{"formula": "Ca2HfO4", "sg": "Pbca", "xc": "PBE0", "cell volume per atom [Å^3/atom]": 13.8}
{"formula": "Ba2TiOF6", "sg": "Cc", "xc": "r2SCAN+U+rVV10", "cell volume per atom [Å^3/atom]": 16.6, "expt.": "volume 15.49 Å³/atom (diffraction)"}
{"formula": "orthorhombic Cd2MgSe3", "sg": "Imm2, No. 44", "xc": "HSE", "cell volume per atom [Å^3/atom]": 28.0}
{"formula": "gamma-orthorhombic B", "xc": "HSE", "cell volume per atom [Å^3/atom]": 6.9, "expt.": "B (R-3m): volume 7.32 Å³/atom (diffraction)"}
{"formula": "Fe13Co2", "sg": "C2/m", "xc": "r²SCAN", "cell volume per atom [Å^3/atom]": 11.6}
{"formula": "LaY2Pd", "sg": "Pnma", "xc": "r²SCAN", "cell volume per atom [Å^3/atom]": 29.9}
{"formula": "orthorhombic Ti2Y2LiO5S2", "sg": "Immm, No. 71", "xc": "r²SCAN", "cell volume per atom [Å^3/atom]": 14.0, "expt.": "volume 13.95 Å³/atom (diffraction)"}
{"formula": "orthorhombic Bi2RhBa", "sg": "Cmcm, No. 63", "xc": "GGA-PBEsol", "cell volume per atom [Å^3/atom]": 29.1}
{"formula": "GdVO3", "sg": "Pnma", "xc": "r²SCAN", "cell volume per atom [Å^3/atom]": 11.5}
{"formula": "cubic MgLiP", "sg": "P-43m, No. 215", "xc": "r²SCAN", "cell volume per atom [Å^3/atom]": 18.2}
{"formula": "hexagonal RhTi3C2", "sg": "P6_3/mmc, No. 194", "xc": "r²SCAN", "cell volume per atom [Å^3/atom]": 11.9}
{"formula": "orthorhombic MnLiCs2O4", "sg": "Cmc2_1, No. 36", "xc": "r2SCAN+U", "cell volume per atom [Å^3/atom]": 18.5}